Computed values

BaMnSb2 (I4/mmm, #139), +2.4% biaxial strain in the (100) plane, other dimensions held / LDA / largest spin moment on one atom 3.905 μB [expt.: BaMnSb2 (I4/mmm): ordered moment 3.95 μB (for Mn, at 4 K, by neutron diffraction, on a single crystal)]
FeCoB2 (P21/m, #11) / vdW-DF-C09 / largest spin moment on one atom 0.825 μB
Sr2TiRuO6 (I4/m, #87) / HSE06 / largest spin moment on one atom 1.495 μB
CsCrOF3 (Pbam, #55) / r2SCAN / largest spin moment on one atom 2.070 μB
rhodochrosite (manganous carbonate), spins alternating (0001) planes / PBE+U / largest spin moment on one atom 4.646 μB [expt.: MnCO3 (calcite, R-3c): ordered moment 5 μB (for Mn)]
Sc3Nb3Ni10B4 (Amm2) / PBE / largest spin moment on one atom 0.000 μB
InCr2FeO4Cl4, nanosheet / HSE06 (remark: not the ground state) / largest spin moment on one atom 4.017 μB
SbFeO3 (R3c, #161), spins ferromagnetic / LDA+U / largest spin moment on one atom 4.175 μB
Zn2V2CrO8 (Cmce, #64) / r2SCAN / largest spin moment on one atom 3.050 μB
TaTiV2O8 (Cm, #8) / PBE / largest spin moment on one atom 1.335 μB
GdZnTl (P63/mmc, #194), +1.6% biaxial strain in the (0001) plane / r2SCAN / largest spin moment on one atom 7.304 μB
LiCrSiO4 (Pnma) / r2SCAN / largest spin moment on one atom 2.900 μB